- CdHgZnSe3 [P3m1, #156]: DFT-HSE06 calculated smallest direct gap 0.971 eV
- zincblende boron monophosphide [F-43m, #216]: GLLB-SC calculated smallest direct gap 4.106 eV [experiment: BP (F-43m): smallest direct gap = 4.25 eV (film, photo- and electroreflectance)]
- Bi5SbS9, nanosheet, both in-plane lattice constants changed by +1%: HSE03 calculated smallest direct gap 1.426 eV
- Hf2SSe3 [P3m1, #156]: B3LYP calculated smallest direct gap 2.424 eV [experiment: Hf2SSe3 (alloy, P-3m1): band gap = 1.35 eV (300 K, optical absorption edge)]
- MgCdHgS3 [P3m1]: DFT-HSE06 calculated smallest direct gap 1.776 eV
- SnGeSe4, nanosheet, both in-plane lattice constants changed by -1.2%: HSEsol (remark: doubtful: the step to a band edge, which was taken from another method's bands, may not hold here) calculated smallest direct gap 0.881 eV
- Ga2GeSiO7 [Cm, #8]: HSEsol calculated smallest direct gap 4.611 eV
- TlGaS2, sheet, +2% biaxial strain in its plane: HSE06@PBE calculated smallest direct gap 1.973 eV